First-principles data

Task: estimate the rev-vdW-DF2 result for CdPb2I6 (space group P3m1, trigonal).
Answer: C33 20.16 GPa, C44 6.09 GPa and directionally averaged hole effective mass (harmonic mean) 0.864 m_0

Task: estimate the r²SCAN result for MoWS2Se2 (space group Pm, monoclinic).
Answer: directionally averaged hole effective mass (harmonic mean) 0.779 m_0

Task: estimate the PBE result for MgGeO2 (space group P4mm, tetragonal).
Answer: directionally averaged hole effective mass (harmonic mean) 1.570 m_0

Task: estimate the MACE-MPA-0 (machine-learned potential) result for Zn2HgTe3 (space group P63mc, hexagonal).
Answer: lowest Γ-point phonon frequency excluding acoustic modes (imaginary reported as negative) 19.66 cm^-1

Task: estimate the LDA result for Ga2InScO6 (space group R3, rhombohedral) (-1% (0001) biaxial strain).
Answer: total energy per atom referenced to zero strain 2.947 meV atom⁻¹ and mean in-plane stress (negative in compression) -4.225 GPa

Q: What does PBEsol give for Cd8S5Se3 (space group P3m1, trigonal)?
A: The E_form is -0.6 eV per atom.

Task: estimate the PBEsol result for ZnCdSe2 (space group P3m1, trigonal) (at the lattice parameters of CdZnS2) (remark: doubtful).
Answer: relative permittivity ε_r (electronic contribution, averaged over directions) 7.524 and n_avg (long-wavelength limit, mean over directions) 2.743

Q: What does PET-OMat-S (machine-learned potential) give for MoW2Nb3 (space group P3m1, trigonal) (uniaxial strain ε = -1.6% along [11-20])?
A: The average volume per atom is 17 Å^3/atom.

Q: What does PBEsol give for SnSi9C2 (space group Cm, monoclinic) (ε = -3% along [010], all other strain components zero)?
A: The near-Fermi-level density of states (DOS, window half-width ≈ 0.4 eV) is 0.158 states/eV per atom and the σ_uniaxial (tensile > 0) is -4.904 GPa.

Q: What does PBEsol give for AgCr2Te4 (space group Fd-3m, cubic)?
A: The average volume per atom is 26 Å^3/atom.
As measured, it has a volume of 26.25 Å³/atom (diffraction).

Task: estimate the RPBE result for NaGe2N3 (space group Cmc21, orthorhombic).
Answer: computed direct band gap 2.521 eV

Task: estimate the LDA result for BiBr3 (space group P6322, hexagonal) (-1.5% (0001) biaxial strain).
Answer: average volume per atom 31 Å^3/atom
In the lab, unstrained BiBr3 (C2/m) shows a volume of 36.37 Å³/atom (diffraction).

Q: What does PW91 give for rhombohedral Al4C3 (space group R-3m)?
A: The computed band-gap energy is 1.3 eV.
In the lab, Al4C3 (R-3m) shows a band gap of 2.3 eV (single crystal, optical absorption).

Task: estimate the PBE result for Hf2N2O (space group Cmc21, orthorhombic) (at the lattice parameters of Ti2N2O).
Answer: relative permittivity ε_r (electronic contribution, averaged over directions) 4.826 and n_avg (long-wavelength limit, mean over directions) 2.197

Q: What does MACE-MPA-0 (machine-learned potential) give for GeSi7 (space group C2/m, monoclinic) (-0.75% (010) biaxial strain)?
A: The total energy per atom referenced to zero strain is 1.244 meV atom⁻¹ and the mean in-plane stress (negative in compression) is -1.321 GPa.

Q: What does PBEsol give for Sn3Sb4 (space group P63/m, hexagonal)?
A: The Hill shear modulus is 4.30 GPa, the isotropic Young's modulus in the Voigt–Reuss–Hill (VRH) scheme is 12.54 GPa, the C11 is 48.41 GPa, the C12 is 46.56 GPa, the C13 is 52.75 GPa and the C33 is 73.46 GPa.